* BiSc2AlTe5 (P21/m): r²SCAN+rVV10 theoretical least direct gap 0.81 eV
* Cr2SeSI2 (P21/m, No. 11): HSE theoretical least direct gap 1.24 eV
* HfZrSnO6 (P21/c): r²SCAN+rVV10 theoretical least direct gap 2.63 eV
* GdLuY2RuBr5 (P1): HSE theoretical least direct gap 0.60 eV
* Rh2Mn2S5 (P3m1, No. 156): r²SCAN+U theoretical least direct gap 0.68 eV
* BaNaP (P63/mmc, No. 194): r²SCAN theoretical least direct gap 1.21 eV
* pyrochlore Ta2Cd2O7: HSE theoretical least direct gap 4.09 eV, theoretical band gap with spin-orbit coupling 3.62 eV [experimental value: band gap = 3.35 eV]
* SnCu3O4 (P-1, No. 2): r²SCAN+rVV10 theoretical least direct gap 0.64 eV
* TaNb2O5 (P1): r²SCAN theoretical least direct gap 0.51 eV
* LuLaTe3 (Cmcm, No. 63): r²SCAN+rVV10 theoretical least direct gap 0.77 eV
* V2CuO6 (C2, No. 5): r²SCAN+U theoretical least direct gap 2.29 eV
* cryolite-type Na3CuF6 (P21/c): HSE theoretical least direct gap 4.45 eV
* clinopyroxene MgGeO3 (C2/c, No. 15): HSE theoretical least direct gap 4.73 eV [experimental value: MgGeO3 (Pbca): optical gap = 5.68 eV (polycrystal, 295 K, diffuse reflectance)]
* BiYBa2O6 (C2/m, No. 12): HSE theoretical least direct gap 3.82 eV
* Sc2IrO5 (Cc): HSE theoretical least direct gap 1.20 eV, density 6.56 g/cm³
* ZrBaN2 (P4/nmm, No. 129): r²SCAN theoretical least direct gap 1.47 eV [experimental value: smallest direct gap = 1.99 eV (298 K, diffuse reflectance)]
* Pt4Zr3Sb4 (Cm, No. 8): HSE theoretical least direct gap 1.22 eV
* Cs2Ag3HfF12 (C2): HSE theoretical least direct gap 2.73 eV
* ScMnO3 (Cc, No. 9): r²SCAN+U theoretical least direct gap 0.53 eV
* Zn2GaO6N (P-1, No. 2): r²SCAN+rVV10 theoretical least direct gap 2.83 eV
* Co2MnO5(OH) (Pnma): HSE theoretical least direct gap 1.34 eV
* Ni3P2O8 (P21/c, No. 14): r²SCAN theoretical least direct gap 2.10 eV [experimental value: band gap = 4.74 eV (powder, diffuse reflectance)]
* MnS (P63/mmc): r²SCAN+rVV10 theoretical least direct gap 1.41 eV
* LiSiBO4 (I-4): HSE theoretical least direct gap 9.10 eV